First-principles data

crystal & space group & system & experiment & theory & remark & result \\
\hline
LiNbO3-type MgTiO3 & R3c & Sn substituting for Mg, 1 in 8 & - & vdW-DF-C09 & - & substitution energy 4.68 eV \\
TlGdSe2 & R-3m, rhombohedral & - & a = 4.23, c = 23.13 Å (α-NaFeO2 type); TlGdSe2 (monoclinic): density 7.13 g/cm³ (X-ray) & DFT-PBEsol & - & lattice constant a 4.149 Å; lattice constant c 22.77 Å; density 7.624 g/cm³; mean distance to the nearest neighbour 2.970 Å; shortest distance between two atoms 2.875 Å \\
AlFe3 & Fm-3m, cubic & Al-site Ti, 1 in 8 & - & DFT-r2SCAN & doubtful & lattice constant a 5.797 Å; mean distance from the doped site to its 8 nearest neighbours 2.489 Å; change in volume per atom 0.970 % \\
RbCO2 & Pbam, orthorhombic & (010) facet, 11.3 Å film & - & DFT (LDA) & doubtful: it includes the strain energy of another functional's geometry & surface energy 1.51 J/m2 \\
Al2AuAgSTe3 & P1, triclinic & - & - & HSE12 & - & theoretical band gap 1.89 eV \\
InYI6 & C2, monoclinic & 2D form, 1 layer & - & MS1 & - & electron affinity 4.48 eV \\
Ta2Ni3Rh & Amm2 & - & - & DFT-PBEsol & - & formation energy -0.37 eV/atom \\
CrThS3 & Pnma, orthorhombic & (100) facet, 7.1 Å film & - & DFT-HSE06 & not the ground state & ionization potential 5.24 eV \\
In5YLa4 & P4/mmm, tetragonal & (110) facet, 8.1 Å film & - & DFT-PBEsol & doubtful: the cell's symmetry or starting geometry may have kept it from a lower structure & density of states within about 0.2 eV of the Fermi level 1.417 states/eV per atom \\
SnLi2F6 & P4_2/mnm, tetragonal & (001) facet, 4.6 Å film & - & DFT-r2SCAN & - & electron affinity 2.59 eV \\
WAs2 & C2/m & Te substituting for W, 1 in 12 & - & DFT-HSE06 & - & density of states within about 0.4 eV of the Fermi level 0.293 states/eV per atom \\
W2SeTe3 & P2/m, monoclinic & 2D form, 1 layer & - & TASK & doubtful & ionization potential 4.84 eV \\
MgLaCuAsP & Cm & - & - & DFT-PBEsol & - & theoretical band gap 0.42 eV \\
FrAsH & C2/m, monoclinic & - & - & DFT-PBEsol & - & volume 28.7 Å³/atom \\
Bi3SbSTe5 & Cm, monoclinic & neutral Te vacancy (site 1 of 5), 30-atom cell & - & rVV10 & - & mean outward shift of the defect site's first shell of neighbours -0.222 Å; largest shift of a host atom 0.236 Å \\
MoVO5 & Cm, monoclinic & (010) facet, 9.3 Å film & bulk MoVO5 (P4/n): band gap 1.6 eV (photoacoustic spectroscopy) & BLYP & - & theoretical band gap 0.00 eV \\